Simulation summary

Sn$_2$Rb$_2$O$_3$ (I2$_1$3) by DFT-HSE06 -> calculated least direct gap 2.14 eV
CaHPO4 (Cc) by DFT-r2SCAN -> volume 10.8 Å³ per atom [expt.: CaHPO4 (P1): volume 11.05 Å³/atom (diffraction)]
CuRa$_2$O$_2$I (R-3m), (10-14) face by r²SCAN+rVV10 -> surface energy 0.42 J/m²
HfTlSeS (P3m1) by r²SCAN+rVV10 -> energy of formation -1.23 eV per atom
H$_3$C–Si(O)(O)–CH$_2$–Si–OH dimer on a +0.5% strained surface by VASP (PBE, half hole) -> Si 2p shift of the left atom 2.98 eV, Si 2p shift of the right atom 1.22 eV
Zr$_2$Hf (C2/m), (10-2) face by DFT-r2SCAN -> work function 3.85 eV
TlGeCl7 (P-3) by DFT-HSE06 -> calculated least direct gap 3.71 eV
Ti2Hg2N (P-3m1) by DFT-r2SCAN -> net moment 0.00 μB per atom
Sr$_3$SbBO$_3$ (P6$_3$/mmc) by DFT-r2SCAN -> volume 21.1 Å³ per atom
AgAcTe$_2$ (P-42$_1$m) by DFT-HSE06 -> calculated band gap 1.82 eV
Ge$_2$OS (P2$_1$), (001) face by band alignment in G0W0 (on r²SCAN's bands) -> ionisation energy by G0W0 5.84 eV, electron affinity by G0W0 at the most stable face 3.26 eV
BiRuNb (P4mm) by r²SCAN+rVV10 -> density 10.92 g/cm³, cohesive energy 5.44 eV/atom, states at Fermi level 0.478 per eV per atom